First-principles data

[r²SCAN] Ga5P2As2Sb (space group C2): lattice parameter a = 12.65 Å, b-axis length = 5.672 Å, c-axis length = 8.949 Å
[r2SCAN+D3(BJ)] 1T-ZrTe2 (space group P-3m1), Ga substituting for Zr, 11.1% Ga: lattice parameter a = 3.992 Å, c-axis length = 6.655 Å, mean dopant-site bond length (CN = 6) = 2.854 Å, relative change in mean atomic volume = -0.391 %
[r²SCAN] tetragonal Rb3PdF5 (space group P4/mbm, no. 127): lattice parameter a = 7.409 Å, c-axis length = 6.420 Å [experiment: a = 7.462, c = 6.457 Å (tetragonal, single crystal)]
[r²SCAN] monoclinic Y2Al3Si2 (space group C2/m, no. 12): lattice parameter a = 10.17 Å, b-axis length = 4.040 Å, c-axis length = 6.611 Å, ρ_calc = 3.925 g/cm^3, mean nearest-neighbour (NN) spacing = 2.636 Å, lattice parameter β (conventional cell) = 101.2 ° [experiment: a = 10.22, b = 4.035, c = 6.617 Å (X-ray diffraction, on the paper's own axes)]
[r²SCAN] CaZn2Sb2 (space group P-3m1): lattice parameter a = 4.444 Å, c-axis length = 7.470 Å, ρ_calc = 5.385 g/cm^3, mean nearest-neighbour (NN) spacing = 2.794 Å, closest atom–atom distance = 2.689 Å [experiment: a = 4.441, c = 7.464 Å (diffraction)]
[r²SCAN] Y2Co3AlGe4 (space group P-4m2), Ga substituting for Al, 1 in 4 (remark: doubtful: the cells may be in different spin or electronic states, so their differences needn't come from the stated change): lattice parameter a = 4.037 Å, c-axis length = 10.06 Å, relative change in mean atomic volume = 0.709 %
[r²SCAN] tarbuttite (HZn2PO5): lattice parameter a = 5.536 Å, b-axis length = 5.688 Å, c-axis length = 6.479 Å [experiment: a = 5.554, b = 5.699, c = 6.473 Å (powder X-ray diffraction, on the paper's own axes)]
[r²SCAN] rhombohedral Zr3TiN (space group R-3m, no. 166), Se on the N site (Se_{N}), site fraction 1/7: lattice parameter a = 6.451 Å, c-axis length = 7.909 Å, mean dopant-site bond length (CN = 6) = 2.521 Å, relative change in mean atomic volume = 4.526 %
[rVV10] triclinic Si2Te2I (space group P-1, no. 2), P on the Si site (P_{Si}) (next to 1 Si and 3 Te), site fraction 1/12: lattice parameter a = 6.937 Å, b-axis length = 7.493 Å, c-axis length = 7.690 Å, mean dopant-site bond length (CN = 4) = 2.572 Å, relative change in mean atomic volume = -1.084 %
[r²SCAN] hexagonal Nb2AuC (space group P6_3/mmc, no. 194), N on the C site (N_{C}), site fraction 1/8: lattice parameter a = 3.161 Å, c-axis length = 13.80 Å, mean dopant-site bond length (CN = 6) = 2.174 Å, relative change in mean atomic volume = -0.205 %
[r²SCAN] cubic TaRu3B (space group Pm-3m, no. 221), W on the Ta site (W_{Ta}), site fraction 1/8: lattice parameter a = 4.039 Å, mean dopant-site bond length (CN = 12) = 2.820 Å, relative change in mean atomic volume = -0.243 %
[r²SCAN] hexagonal WAl5 (space group P6_322, no. 182), Ir on the W site (Ir_{W}), site fraction 1/8: lattice parameter a = 4.862 Å, c-axis length = 8.823 Å, mean dopant-site bond length (CN = 12) = 2.775 Å, relative change in mean atomic volume = -0.368 %
[HSE] CaPS3, sheet: lattice parameter a = 6.560 Å, height difference Δz between the highest and lowest atoms = 3.353 Å
[r²SCAN] tetragonal Fe8Ga (space group I4/mmm, no. 139): lattice parameter a = 8.535 Å, c-axis length = 2.954 Å
[r²SCAN] monoclinic La5Ga2 (space group C2/c, no. 15), Si on the Ga site (Si_{Ga}), site fraction 1/8 (remark: doubtful: the cells may differ in a second way, such as a distortion that only some of them made, so their differences needn't come from the stated change): lattice parameter a = 10.52 Å, b-axis length = 15.44 Å, c-axis length = 6.780 Å
[r²SCAN] trigonal Ga5AlN5As (space group P3, no. 143): lattice parameter a = 5.732 Å, c-axis length = 5.369 Å